Simulation summary

Q: What does PBE give for Na3Li2F5 [R-3m] (+3% uniaxial strain along [0001])?
A: The calculated smallest direct gap is 6.788 eV.

In the lab, MgGeN2 (Pna21) shows a band gap of 4.28 eV (film, optical transmittance).
Task: estimate the LDA result for MgGeN₂ [P3m1, No. 156] (-1.5% uniaxial strain along [0001]).
Answer: calculated smallest direct gap 0.395 eV

Task: estimate the LAK result for BaLaSn₂O₆ [R32, No. 155] (at 12 GPa).
Answer: density of states within about 0.2 eV of the Fermi level 0.105 states/eV per atom

Task: estimate the PBEsol result for beta-Si₃N₄ [P6₃/m, No. 176] (+3% uniaxial strain along [0001], other dimensions held) (remark: doubtful).
Answer: energy relative to the unstrained cell 14.71 meV/atom